Calculated properties

Calculations on monoclinic FeO in P2/m, monoclinic with r²SCAN+U yield a magnetic moment of 0.00 Bohr magnetons per atom. Calculations on orthorhombic Cs₂Co₂O₅ in Cmce, orthorhombic with DFT (r2SCAN) yield a site magnetic moment (max.) of 2.64 μB, a saturation magnetization of 0.00 T and a ferromagnetic stabilization energy relative to the lowest competing magnetic order of -585 meV per magnetic atom. Calculations on orthorhombic NaGeB₃ in Cmcm, orthorhombic with DD-RSH-CAM with spin-orbit coupling yield a computed energy band gap of 1.22 eV. Calculations on triclinic CuFe(CO₃)₂ in P1̄, triclinic with DFT (r2SCAN) (remark: the magnetic order is undecided) yield a magnetic moment of 0.00 Bohr magnetons per atom. With DFT (r2SCAN), we obtain for tetragonal MgZr₃Nb₆ in P4mm, tetragonal a computed energy band gap of 0.00 eV. Calculations on triclinic Na₂Lu₂FeO₅ in P1, triclinic with r²SCAN+U yield a computed energy band gap of 1.36 eV. With r²SCAN+U, we obtain for triclinic LiCrBO₃ in P1̄, triclinic a V/N of 9.8 Å3/atom. With HSE06 with spin-orbit coupling, we obtain for Ba2ZnN2 in I4/mmm a computed energy band gap of 1.21 eV. Calculations on monoclinic Mn₂Hf₂Ta₃O₁₃ in C2/m, monoclinic with DFT-PBE yield a V/N of 13.6 Å3/atom. Calculations on rhombohedral Ni₃Cr₂O₈ in R3̄m, rhombohedral with r²SCAN+U yield a volumetric mass density of 4.96 g/cm3 and a DOS at EF of 0.201 per eV per atom. With r²SCAN+rVV10, we obtain for monoclinic DyB₃O₆ in C2/c, monoclinic a shear modulus of elasticity of 65 GPa and a tensile modulus of 170 GPa. With DFT (r2SCAN), we obtain for cubic AgAuCd₂ in Fm3̄m, cubic a V/N of 18.7 Å3/atom. When AgAuCd2 (Fm-3m) is measured, the volume is 18.35 Å³/atom (diffraction). With DFT-PBE, we obtain for tetragonal PbSe in I4₁/a, tetragonal a magnetic moment of 0.00 Bohr magnetons per atom. With r²SCANh, we obtain for CuAlPN3 in C2221 a V/N of 9.8 Å3/atom. Calculations on rhombohedral ZrTeI in R3̄m, rhombohedral with r²SCAN+rVV10 yield a magnetic moment of 0.07 Bohr magnetons per atom. With DD-r²SCANH, we obtain for Al2Si2O5F4 in Cm a DD-r2SCANH minimum direct gap minus fundamental gap of 0.05 eV. Calculations on Sr2MgBi2 in Cmc21 with DFT-PBE yield a computed direct gap Eg^dir of 0.47 eV. Calculations on rhombohedral Li₂Mg₃SnTe₂ in R3̄m, rhombohedral with DFT (r2SCAN) yield a volumetric mass density of 3.81 g/cm3 and a formation energy with respect to competing phases of 82 meV/atom. Calculations on Ni₂SiO₄ spinel with hybrid DFT (HSE06) yield a computed direct gap Eg^dir of 4.98 eV. Calculations on orthorhombic LaVF₇ in Pmmn, orthorhombic with r²SCAN+rVV10 yield a site magnetic moment (max.) of 0.73 μB, a saturation magnetization of 0.00 T and a ferromagnetic stabilization energy relative to the lowest competing magnetic order of -10 meV per magnetic atom. Calculations on tetragonal La₂CuNiO₄ in I4/mmm, tetragonal with DFT-PBE yield a heat of formation of -2.11 eV atom⁻¹. With DFT-PBE, we obtain for tetragonal Ta₆Ni₇Ga₆ in P4̄m2, tetragonal a magnetic moment of 0.00 Bohr magnetons per atom. With DFT (r2SCAN), we obtain for Mg5CdBi4 in P-4m2 a volumetric mass density of 5.61 g/cm3, a formation energy with respect to competing phases of 16 meV/atom and an energy of cohesion of 2.13 eV atom⁻¹. With r²SCAN+D4, we obtain for triclinic (C₂H₆SBr)₂(TeBr₆) in P1̄, triclinic a computed energy band gap of 2.01 eV. With DFT (r2SCAN), we obtain for hexagonal Sc₂Cu₃Sn₃ in P6₃/mcm, hexagonal (NM calculation) a volumetric mass density of 6.67 g/cm3, an energy of cohesion of 3.97 eV atom⁻¹ and a DOS at EF of 0.554 per eV per atom. With DFT-PBE, we obtain for cubic UMgRu₂ in Fm3̄m, cubic a V/N of 17.3 Å3/atom. With r²SCAN+U fit to orders, mean field, we obtain for monoclinic CrV₂SbO₈ in C2/m, monoclinic (transition: Curie) a mean-field Curie temperature from energy mapping of 171 K. With DFT (r2SCAN), we obtain for LaWO4Br in P-1 a volumetric mass density of 5.51 g/cm3, a formation energy with respect to competing phases of -12 meV/atom and an energy of cohesion of 6.28 eV atom⁻¹. Calculations on hexagonal Zr₂Ni₃Si in P6₃/mmc, hexagonal (compare: mixture) with PBEsol against the same mixture yield a PBEsol decomposition energy ΔE_decomp (compound minus competing-phase mixture) of 41 meV/atom. With r²SCAN+rVV10, we obtain for orthorhombic Cu₂GeSe₃ in Imm2, orthorhombic a heat of formation of -0.28 eV atom⁻¹. In experiments on it, the formation enthalpy is -173.9 kJ/mol (298 K, EMF). Calculations on BaSr2MgSi2O8 in P-3m1 with DFT (r2SCAN) yield a computed direct gap Eg^dir of 5.92 eV. With hybrid DFT (HSE06), we obtain for orthorhombic KLaThTe₄ in I2₁2₁2₁, orthorhombic a computed direct gap Eg^dir of 1.73 eV.